Computed values

SiSn (space group Cm) by DFT-r2SCAN (remark: without LO-TO splitting) -> highest phonon wavenumber at q = 0 (without LO–TO splitting) 458 cm-1
Cs4TeSeS4 (space group Cm) by SevenNet-l3i5 (machine-learned potential) (remark: without LO-TO splitting) -> highest phonon wavenumber at q = 0 (without LO–TO splitting) 351 cm-1
HgMg4SeTe4 (space group I-4) by MACE-MPA-0 (machine-learned potential) (remark: without LO-TO splitting) -> highest phonon wavenumber at q = 0 (without LO–TO splitting) 249 cm-1
Na2CuBi (space group Cmcm) by DFT-r2SCAN (remark: without LO-TO splitting) -> highest phonon wavenumber at q = 0 (without LO–TO splitting) 223 cm-1
beryllium telluride BeTe (space group P42/mnm) by DFT-r2SCAN (remark: without LO-TO splitting) -> highest phonon wavenumber at q = 0 (without LO–TO splitting) 505 cm-1 [measured: BeTe (F-43m): highest zone-centre phonon = 461 cm⁻¹ (film, Raman scattering)]
intermetallic PtAu5 (space group Cmmm), biaxial ε_∥ = -3.6%, (100) plane by HISS (remark: without LO-TO splitting) -> highest phonon wavenumber at q = 0 (without LO–TO splitting) 170 cm-1
YPdLi4 (space group F-43m) by PET-MAD-S 1.6 (machine-learned potential) (remark: without LO-TO splitting) -> highest phonon wavenumber at q = 0 (without LO–TO splitting) 565 cm-1
Al3PAsSb (space group C2221) by PET-OMAD-S (machine-learned potential) (remark: without LO-TO splitting) -> highest phonon wavenumber at q = 0 (without LO–TO splitting) 411 cm-1